When ordered In0.25Ga0.75P [P3m1, trigonal] (under biaxial strain of -2% in the (10-10) plane) is calculated with HSEsol, the computed smallest direct gap is 1.440 eV.
When Mn3N2 (manganese(II) nitride) [I4/mmm, tetragonal] (under biaxial strain of -1% in the (001) plane) is calculated with OFR2 (remark: not the ground state), the density of states within about 0.2 eV of the Fermi level is 0.618 states/eV per atom, the spin polarisation near the Fermi level is -48.30 % and the largest spin moment on one atom is 2.857 μB. In the lab, unstrained Mn3N2 (I4/mmm) shows an ordered moment of 3.4 μB (for Mn, 11 K, neutron powder diffraction).
We ran DFT-PBEsol on Zr2PtSi2 [Immm] and found that its lowest optical phonon at the zone centre (negative if imaginary) is 116.4 cm⁻¹.
When CuCrO4 [Cmcm] (+1.6% uniaxial strain along [100], other dimensions held) is calculated with DFT-HSE06, the largest spin moment on one atom is 0.779 μB.
When BaIr2Tl5 [Immm, orthorhombic] (pressure: 1.5 GPa) is calculated with DFT-r2SCAN, the longest distance from Ir to its first shell of neighbours is 2.900 Å and the change in volume is -2.649 %.
We ran DFT-r2SCAN on GaB5N3As3 [Cm, monoclinic] (in the unit cell of GaB5N3P3) and found that its mean distance to the nearest neighbour is 1.691 Å and its mean distance from the As site to its first shell of neighbours is 2.007 Å.
When Ca2PdAu3Al2 [P3m1, trigonal] is calculated with DFT-HSE06, the computed band gap is 0.00 eV.
We ran DFT-PBEsol on LiAgBa2Te2F2 [P-4m2, tetragonal] (in the unit cell of LiAgPb2Te2F2) and found that its computed band gap is 1.92 eV.
We ran SG4 on Au5In2Sn2 [P-3m1, trigonal] (pressure: 0.5 GPa) (remark: doubtful) and found that its density of states within about 0.2 eV of the Fermi level is 0.316 states/eV per atom.
When Y3GaO6 [Cmc2_1, orthorhombic] (pressure: 10 GPa) is calculated with DFT (LDA) (remark: doubtful), the hole mass (harmonic mean over directions) is 1.799 m_e.
When ordered Zr1.5Ti0.5CSn [P3m1, trigonal] (+2.4% uniaxial strain parallel to [11-20]) is calculated with PET-OMAD-S (machine-learned potential), the energy relative to the unstrained cell is 5.282 meV/atom and the uniaxial stress, positive in tension is 4.193 GPa.
When ordered GaSi0.5Ge0.5O3 [P31m, trigonal] (pressure: 12 GPa) is calculated with DFT (LDA), the mean electron mass is 0.37 m_e.
We ran DFT-PBEsol on ZrTaAu8 [P4/m] and found that its volume is 17.4 Å³/atom.
When beta-MoB [Cmcm] (+0.8% uniaxial strain along [010]) is calculated with DFT-HSE06, the computed band gap is 0.00 eV. Experiment gives unstrained MoB (β, Cmcm) a band gap of 0 eV (metallic, no gap).
When Ti2Ta3Hf3 [Immm, orthorhombic] is calculated with DFT-r2SCAN, the density is 12.64 g/cm³, the mean distance to the nearest neighbour is 2.852 Å, the lattice constant a is 3.432 Å, the lattice constant b is 4.768 Å, the lattice constant c is 18.84 Å and the mean distance from the Hf site to its 8 nearest neighbours is 2.951 Å.
We ran SevenNet-0 (machine-learned potential) on Nb8Al [C2/m, monoclinic] (remark: without LO-TO splitting) and found that its top optical phonon is 251 cm-1.
We ran DFT-r2SCAN on HfAl4C5 [R-3m, rhombohedral] (in the unit cell of HfTi4C5) and found that its mean distance to the nearest neighbour is 2.181 Å and its mean distance from the Al site to its 6 nearest neighbours is 2.183 Å.
We ran DFT-r2SCAN on Lu4ZrAg5 [P4/mmm, tetragonal] and found that its lattice constant a is 3.507 Å, its lattice constant c is 17.65 Å, its density is 10.18 g/cm³, its mean distance to the nearest neighbour is 3.035 Å, its shortest distance from Zr to its first shell of neighbours is 3.001 Å and its longest distance from Zr to its first shell of neighbours is 3.001 Å.
We ran LAK on ordered Zr0.5Ti3.5AuAg [I4mm, tetragonal] (under biaxial strain of +0.75% in the (001) plane) and found that its density of states within about 0.4 eV of the Fermi level is 0.605 states/eV per atom.
When Na2H4InO4Br [P4/nmm, tetragonal] is calculated with SCAN (remark: doubtful: it includes the strain energy of another functional's geometry), the energy of formation is -1.46 eV/atom.
We ran DFT-HSE06 on Cs2NaMnH6 [P-3m1, trigonal] (120-degree spiral spin configuration) and found that its net moment is 0.00 μB/atom.
When BaFe2Ga5 [Immm, orthorhombic] is calculated with SevenNet-l3i5 (machine-learned potential) (remark: doubtful: it relaxed to a cell whose proportions differ from the given one's by over 8%), the volume is 19.6 Å³/atom.
When Fe6BSi2 [P-62m, hexagonal] (+3% equibiaxial strain in (0001), other strain components zero) is calculated with DFT-r2SCAN, the net moment is 1.52 μB/atom.
We ran DFT-PBEsol on Mn7CuO8 [P4/mmm, tetragonal] (in the unit cell of Mg7CuO8) and found that its transverse speed of sound in a polycrystal is 2.663 km/s and its elastic Debye temperature is 424.6 K.